* Ga5Mn5Li2 (P4/mmm): r2SCAN volume 14 Å³/atom
* ordered ZrI0.5Br1.5 (Pm): r²SCAN+rVV10 volume 27 Å³/atom
* NbZnAgSe4 (P-42m): r²SCAN+rVV10 volume 28 Å³/atom
* La2MnSiO6 (R-3): r²SCAN+U volume 12 Å³/atom
* SnKBr5 (R32): r²SCAN+rVV10 volume 33 Å³/atom
* LiRbB2O4 (P2_1): r2SCAN volume 13 Å³/atom
* AlVHf (R-3m): r2SCAN volume 17 Å³/atom
* CuNaSe (P4/nmm): r²SCAN+rVV10 volume 18 Å³/atom; vs experiment: volume 19.11 Å³/atom (diffraction)
* RuNdB2 (Pnma): PBE volume 13 Å³/atom
* MnNa2P2O7 (C2/c): r²SCAN+U volume 13 Å³/atom
* Co5Cs7I21 (F-43m): r²SCAN+rVV10 volume 40 Å³/atom
* Li2(OH)Cl (P4mm): r²SCAN+D4 volume 11 Å³/atom
* Al3Rh4Fe (Im-3m): r2SCAN volume 13 Å³/atom
* Be4CuLi (F-43m): r2SCAN volume 9 Å³/atom
* Cu2SiS3 (Cmc2_1): HSEsol volume 17 Å³/atom
* Cd2Bi2Se5 (P-3m1): r²SCAN+rVV10 volume 29 Å³/atom
* BaPbTi2O6 (P4mm): r2SCAN volume 13 Å³/atom
* Mn6Fe6Si5 (I4/mmm): PBE volume 12 Å³/atom
* Pd3Fe5B (P-62m): PBE volume 13 Å³/atom
* RbSiF5 (Pna2_1): PBE0 volume 15 Å³/atom
* UCuSr2O6 (P2/m): r²SCAN+U volume 14 Å³/atom
* NiMg2Sc (Cmcm): PBE volume 19 Å³/atom
* ordered In0.75Ga0.25S (R3m): r2SCAN volume 26 Å³/atom
* BeLiBN2 (I-4m2): r2SCAN volume 9 Å³/atom